Calculated properties

Calculations on cubic HfO2 [Fm-3m] with MACE-MPA-0 (machine-learned potential) yield a shear modulus (Hill average) of 111.1 GPa, a Young's modulus (Hill average) of 290.0 GPa, an energy relative to the P21/c structure of 72.88 meV/atom, a Poisson's ratio (Hill average) of 0.305, a longitudinal speed of sound in a polycrystal of 6.081 km/s and a transverse speed of sound in a polycrystal of 3.221 km/s. Experimentally, HfO2 (P21/c) has a shear modulus of 109.2 GPa (powder, sonic resonance at room temperature) and a Young's modulus of 283.6 GPa (powder, sonic resonance at room temperature). Experimentally, HfO2 (phase not stated) has a Poisson's ratio of 0.25 (bulk value).
With PBEsol, we obtain for CoHfSi [#216] a net moment of 0.26 μB per atom.